formula	symmetry	case	method	result	measured
rhombohedral ordered PbGe0.5Si3.5	R3m	-	SCAN+rVV10	DOS within ~0.2 eV of EF 0.090 states/eV per atom	-
Y2Hf2GeSi	P4mm	-	PET-OMat-S (machine-learned potential)	elastic stiffness constant C44 47.48 GPa; Poisson's ratio (Voigt–Reuss–Hill average) 0.295; longitudinal wave speed cL in a polycrystal 4.201 km s⁻¹; transverse elastic wave velocity in the polycrystal 2.264 km s⁻¹; elastic Debye temperature θD 266.5 K	-
monoclinic CaHfGeO5	C2/c	biaxial ε∥ = +2%, (001) plane	MACE-MPA-0 (machine-learned potential)	strain-induced change in total energy 6.503 meV per atom; average in-plane normal stress (+ tensile, − compressive) 3.694 GPa	-
tetragonal MgZrZn	P4/nmm	(001) in-plane biaxial strain of +3.6%, no out-of-plane cell relaxation	DFT-LDA	DOS within ~0.2 eV of EF 0.703 states/eV per atom; strain-induced change in total energy 24.44 meV per atom; average in-plane normal stress (+ tensile, − compressive) 4.825 GPa	-
orthorhombic ordered Mg0.5Zn0.5Pd	Cmmm	-	r2SCAN+SOC	ΔHf -0.65 eV per atom	-
orthorhombic SnP3	Pmm2	-	r2SCAN meta-GGA	DOS within ~0.2 eV of EF 0.391 states/eV per atom	-
tetragonal WPtCu	I4mm	-	r2SCAN meta-GGA	bulk resistivity at room temperature 14.8 μΩ·cm	-
tetragonal ordered Hf1.5Ti0.5Rh	P4/mmm	-	WC	DOS within ~0.2 eV of EF 0.886 states/eV per atom	-
orthorhombic BaO2	Cmcm	ε_[010] = -3.6%, uniaxial	GAM	volume 21.4 Å3/atom	unstrained BaO2 (I4/mmm): volume 16.52 Å³/atom (diffraction)
monoclinic SiSSe	C2/m	-	r2SCAN+rVV10	volume 26.2 Å3/atom	-
InScAl6N8	P3m1	-	r2SCAN meta-GGA	reciprocal of the direction-averaged inverse hole effective mass 0.860 m_0	-
monoclinic GaAl2B2N5	Cm	+3.6% shear, axes [001] and [010]	B3LYP	calculated E_gap 4.93 eV	-